Computed values

With r²SCAN, we obtain for NbIrP (P-62m, #189) a shear modulus of elasticity of 103 GPa, an elastic modulus (E) of 271 GPa, a Poisson's ratio σ of 0.32, a crystal density of 12.1 g/cm^3, a modulus of hydrostatic compression of 251 GPa and an elastic anisotropy index Aᵁ of 0.13.

With r²SCAN, we obtain for SrMg2Pd2 (I4/mmm) a shear modulus of elasticity of 24.3 GPa, an elastic modulus (E) of 64.3 GPa, a Poisson's ratio σ of 0.32, a crystal density of 5.25 g/cm^3, a modulus of hydrostatic compression of 60.0 GPa and an elastic anisotropy index Aᵁ of 0.16.

Calculations on In2Se3 (Imm2) with r2SCAN+rVV10 yield a shear modulus of elasticity of 14.7 GPa, an elastic modulus (E) of 37.7 GPa, a Poisson's ratio σ of 0.28, a crystal density of 5.33 g/cm^3, a modulus of hydrostatic compression of 28.7 GPa and an elastic anisotropy index Aᵁ of 2.0. Measurements on In2Se3 (beta' (monoclinic, layered), C2/m) find a bulk modulus of 41.7 GPa (powder, synchrotron XRD in diamond anvil cell). Measurements on In2Se3 (hexagonal) find a density of 5.8 g/cm³ (298 K).

With r2SCAN+rVV10, we obtain for C4H12O14P2Zn (P-1, #2) a shear modulus of elasticity of 17.3 GPa, an elastic modulus (E) of 43.3 GPa, a Poisson's ratio σ of 0.25, a crystal density of 2.27 g/cm^3, a modulus of hydrostatic compression of 27.5 GPa and an elastic anisotropy index Aᵁ of 1.4.

With r2SCAN+rVV10, we obtain for C12H13BN8 (P21, #4) a shear modulus of elasticity of 7.5 GPa, an elastic modulus (E) of 19.1 GPa, a Poisson's ratio σ of 0.28, a crystal density of 1.48 g/cm^3, a modulus of hydrostatic compression of 14.0 GPa and an elastic anisotropy index Aᵁ of 1.9.

With r²SCAN, we obtain for K2VO2F3 (Pnma, #62) a shear modulus of elasticity of 21.8 GPa, an elastic modulus (E) of 55.1 GPa, a Poisson's ratio σ of 0.27, a crystal density of 3.10 g/cm^3, a modulus of hydrostatic compression of 39.0 GPa and an elastic anisotropy index Aᵁ of 0.22.

With r²SCAN, we obtain for Zr4Rh3Au (Imm2, #44) a shear modulus of elasticity of 35.9 GPa, an elastic modulus (E) of 100 GPa, a Poisson's ratio σ of 0.39, a crystal density of 9.67 g/cm^3, a modulus of hydrostatic compression of 153 GPa and an elastic anisotropy index Aᵁ of 1.7.

With r²SCAN, we obtain for SnTa3(PO4)6 (R3, #146) a shear modulus of elasticity of 43.6 GPa, an elastic modulus (E) of 108 GPa, a Poisson's ratio σ of 0.24, a crystal density of 4.22 g/cm^3, a modulus of hydrostatic compression of 64.8 GPa and an elastic anisotropy index Aᵁ of 1.8.

Calculations on Sr4GaSn3 (Pmm2, #25) with r²SCAN yield a shear modulus of elasticity of 25.5 GPa, an elastic modulus (E) of 61.8 GPa, a Poisson's ratio σ of 0.21, a crystal density of 4.74 g/cm^3, a modulus of hydrostatic compression of 35.9 GPa and an elastic anisotropy index Aᵁ of 0.17.

Calculations on MgTa2Pd9 (I4/mmm, #139) with r²SCAN yield a shear modulus of elasticity of 74.3 GPa, an elastic modulus (E) of 197 GPa, a Poisson's ratio σ of 0.32, a crystal density of 12.2 g/cm^3, a modulus of hydrostatic compression of 185 GPa and an elastic anisotropy index Aᵁ of 0.64.

With r2SCAN+rVV10, we obtain for La5BiTe4 (I4/mmm, #139) a shear modulus of elasticity of 27.1 GPa, an elastic modulus (E) of 70.6 GPa, a Poisson's ratio σ of 0.30, a crystal density of 6.86 g/cm^3, a modulus of hydrostatic compression of 59.2 GPa and an elastic anisotropy index Aᵁ of 4.3.

With r²SCAN, we obtain for ZnTiF6 (R-3, #148) a shear modulus of elasticity of 28.9 GPa, an elastic modulus (E) of 58.6 GPa, a Poisson's ratio σ of 0.01, a crystal density of 3.65 g/cm^3, a modulus of hydrostatic compression of 15.3 GPa and an elastic anisotropy index Aᵁ of 3.3.

With r²SCAN, we obtain for NiIr7 (Fm-3m, #225) a shear modulus of elasticity of 207 GPa, an elastic modulus (E) of 519 GPa, a Poisson's ratio σ of 0.25, a crystal density of 20.9 g/cm^3, a modulus of hydrostatic compression of 351 GPa and an elastic anisotropy index Aᵁ of 0.22.

Calculations on CrAlP (I4mm, #107) with r²SCAN yield a shear modulus of elasticity of 151 GPa, an elastic modulus (E) of 348 GPa, a Poisson's ratio σ of 0.15, a crystal density of 5.00 g/cm^3, a modulus of hydrostatic compression of 164 GPa and an elastic anisotropy index Aᵁ of 0.43.

Calculations on CuAl (P6/mmm, #191) with r²SCAN yield a shear modulus of elasticity of 61.2 GPa, an elastic modulus (E) of 156 GPa, a Poisson's ratio σ of 0.27, a crystal density of 5.05 g/cm^3, a modulus of hydrostatic compression of 116 GPa and an elastic anisotropy index Aᵁ of 0.45. Experiment gives CuAl (C2/m) a Young's modulus of 155 GPa. Experiment gives CuAl (body-centered orthorhombic) a density of 5.13 g/cm³.

Calculations on Sr5Bi2OS (P4/mmm, #123) with r2SCAN+rVV10 yield a shear modulus of elasticity of 29.7 GPa, an elastic modulus (E) of 72.7 GPa, a Poisson's ratio σ of 0.22, a crystal density of 5.37 g/cm^3, a modulus of hydrostatic compression of 43.9 GPa and an elastic anisotropy index Aᵁ of 0.09.

With r2SCAN+U+rVV10, we obtain for Mn4(C2O4)(PO4)2·2H2O (P21/c, #14) a shear modulus of elasticity of 23.3 GPa, an elastic modulus (E) of 62.7 GPa, a Poisson's ratio σ of 0.34, a crystal density of 2.98 g/cm^3, a modulus of hydrostatic compression of 66.8 GPa and an elastic anisotropy index Aᵁ of 2.1.

Calculations on SrCa4Au5 (P4/mmm, #123) with r²SCAN yield a shear modulus of elasticity of 21.3 GPa, an elastic modulus (E) of 56.4 GPa, a Poisson's ratio σ of 0.32, a crystal density of 8.46 g/cm^3, a modulus of hydrostatic compression of 53.2 GPa and an elastic anisotropy index Aᵁ of 0.04.

Calculations on RhCu2Zn4 (Cmmm, #65) with r²SCAN yield a shear modulus of elasticity of 42.9 GPa, an elastic modulus (E) of 116 GPa, a Poisson's ratio σ of 0.35, a crystal density of 8.34 g/cm^3, a modulus of hydrostatic compression of 127 GPa and an elastic anisotropy index Aᵁ of 1.7.

Calculations on Sc3Se2S2 (C2/m, #12) with r²SCAN yield a shear modulus of elasticity of 44.2 GPa, an elastic modulus (E) of 107 GPa, a Poisson's ratio σ of 0.22, a crystal density of 3.89 g/cm^3, a modulus of hydrostatic compression of 62.1 GPa and an elastic anisotropy index Aᵁ of 0.35.

Calculations on Sc4SbSe2S (P2/m, #10) with r²SCAN yield a shear modulus of elasticity of 49.7 GPa, an elastic modulus (E) of 125 GPa, a Poisson's ratio σ of 0.25, a crystal density of 4.86 g/cm^3, a modulus of hydrostatic compression of 84.4 GPa and an elastic anisotropy index Aᵁ of 0.91.

With r²SCAN, we obtain for Ag2CdO4 (I41/a, #88) a shear modulus of elasticity of 45.4 GPa, an elastic modulus (E) of 121 GPa, a Poisson's ratio σ of 0.34, a crystal density of 7.52 g/cm^3, a modulus of hydrostatic compression of 123 GPa and an elastic anisotropy index Aᵁ of 0.39.

Calculations on Ni5SiSb (P4/mmm, #123) with r²SCAN yield a shear modulus of elasticity of 69.6 GPa, an elastic modulus (E) of 185 GPa, a Poisson's ratio σ of 0.33, a crystal density of 8.37 g/cm^3, a modulus of hydrostatic compression of 177 GPa and an elastic anisotropy index Aᵁ of 0.73.

With r²SCAN, we obtain for Li6Zr6HCl18 (P1, #1) a shear modulus of elasticity of 14.1 GPa, an elastic modulus (E) of 35.4 GPa, a Poisson's ratio σ of 0.25, a crystal density of 3.10 g/cm^3, a modulus of hydrostatic compression of 23.6 GPa and an elastic anisotropy index Aᵁ of 0.40.